First-principles data

w-boron nitride (space group P63mc), +0.8% biaxial strain in the (11-20) plane | GW (G0W0 from PBEsol) | computed VBM–CBM gap: 6.68 eV [experiment: unstrained BN (h-BN, P63/mmc): band gap = 6.1 eV]
cubic Mo (molybdenum) (space group Im-3m) | r2SCAN | atomic volume: 15.6 Å³ per atom [experiment: volume = 15.58 Å³/atom (diffraction)]
trigonal InAlPAs (space group P3m1), +1.5% biaxial strain in the (0001) plane, other dimensions held | PBE+D3(BJ) | energy difference ΔE with respect to the unstrained lattice: 5.490 meV atom⁻¹ | average in-plane stress (tensile positive): 2.331 GPa
Ag2CuAl (space group I-4m2) | PBEsol (remark: without LO-TO splitting) | highest optical phonon frequency at Γ: 236 cm⁻¹